DFT results

[N12] tetragonal Al2ZnGeN4 (I-42m): mean atomic volume = 11 A^3/atom
[r²SCAN] rhombohedral Zr3O (R-3c) (remark: doubtful): ρ(300 K) = 57 μΩ cm
[SevenNet-l3i5 (machine-learned potential)] Mg3Co2Ga (P4/mmm): GH = 20.90 GPa, aggregate Young's modulus Y (VRH) = 56.57 GPa, stiffness matrix element C11 = 80.83 GPa, stiffness matrix element C12 = 68.28 GPa, stiffness matrix element C13 = 57.19 GPa, stiffness matrix element C33 = 65.58 GPa
[N12] InGaSSe2 (Cc) (remark: doubtful: it includes the strain energy of another functional's geometry): ΔHf = -0.5 eV/atom
[PBEsol] cubic SnRhHfLi (F-43m): minimum optical phonon frequency ω_min at the Γ point (imaginary modes negative) = 155.5 cm^-1, average ε∞ = 17.12, average lattice thermal conductivity at room temperature = 17.62 W/(m·K), average lattice thermal conductivity of the isotopically pure crystal at room temperature = 18.91 W/(m·K), orientationally averaged refractive index in the long-wavelength limit = 4.137, birefringence Δn (ne − no) = 0.000
[PBEsol] trigonal Cd4SeTe3 (P3m1): ΔHf = -0.4 eV/atom
[HSE06] In3AlP2As2 (Amm2), +1.5% uniaxial strain along [001], other dimensions held: minimum optical phonon frequency ω_min at the Γ point (imaginary modes negative) = 49.73 cm^-1
[PBEsol] tetragonal CaBa4Te5 (I4/mmm): minimum optical phonon frequency ω_min at the Γ point (imaginary modes negative) = 25.18 cm^-1, average ε∞ = 6.402, orientationally averaged refractive index in the long-wavelength limit = 2.530
[r²SCAN] orthorhombic NaK3Rb2O2Te (Pmm2) (remark: doubtful): average ε∞ = 3.320, orientationally averaged refractive index in the long-wavelength limit = 1.822
[HSE03+SOC] trigonal AlW2Zr3C2 (P3m1): mean density of states in a window of roughly ±0.2 eV centred on EF = 0.645 states/eV per atom
[HSE06] orthorhombic AlGa2InSb2As2 (Amm2): ΔHf = -0.3 eV/atom
[HSE06+BSE] tetragonal strontium hafnate (I4/mcm): binding energy of the lowest Q = 0 exciton = 0.560 eV, 589 nm refractive index with excitonic contributions included = 2.125
[PBEsol] monoclinic Zn2SnK2Te4 (C2/m): ΔHf = -0.6 eV/atom
[Stillinger-Weber (force field)] trigonal Zn5CdSe2Te4 (P3m1): stiffness matrix element C44 = 24.03 GPa, VRH Poisson's ratio = 0.313, longitudinal sound velocity vl (polycrystalline) = 4.084 km s⁻¹, vt (polycrystal) = 2.132 km s⁻¹, Debye temperature (elastic) = 235.9 K
[HSE06+BSE] orthorhombic SnSiO4 (Cmmm), -1% uniaxial strain parallel to [001]: 589 nm refractive index with excitonic contributions included = 1.943
[HSE06] cubic ZnHf3N (Pm-3m): mean atomic volume = 17 A^3/atom
[r²SCAN] LuZrGe (P4/nmm), on the lattice of ScZrGe: basal-plane resistivity due to electron-phonon scattering at room temperature = 34.97 μΩ cm, ρc (phonon-limited, 300 K) = 78.01 μΩ cm, λep = 0.410, average distance an electron travels between collisions at room temperature = 4.759 nm
[r²SCAN] ZnSe (P3m1), +1% biaxial strain in the (0001) plane (remark: without LO-TO splitting): highest phonon wavenumber at q = 0 (without LO–TO splitting) = 243 cm^-1; vs measured: unstrained ZnSe (zinc blende, F-43m): highest zone-centre phonon 205 cm⁻¹ (powder, 300 K, Raman scattering)
[AM05] ZrGeO4 (Cmmm), -0.8% biaxial strain in the (010) plane: mean atomic volume = 11 A^3/atom; vs measured: unstrained ZrGeO4 (I41/a): volume 10.41 Å³/atom (diffraction)
[PBEsol] cubic RhYLiAs (F-43m): mean atomic volume = 16 A^3/atom
[HSE06] tetragonal InCaSr2N (P4/mmm): mean density of states in a window of roughly ±0.2 eV centred on EF = 0.673 states/eV per atom
[LDA] tetragonal Ga4CO4 (I-4): theoretical VBM–CBM gap = 2.2 eV
[DD-r²SCANH] triclinic PN2F5 (P1): theoretical minimum vertical band gap = 15.28 eV
[M05] orthorhombic AlBN2 (Pmc2_1): theoretical VBM–CBM gap = 6.5 eV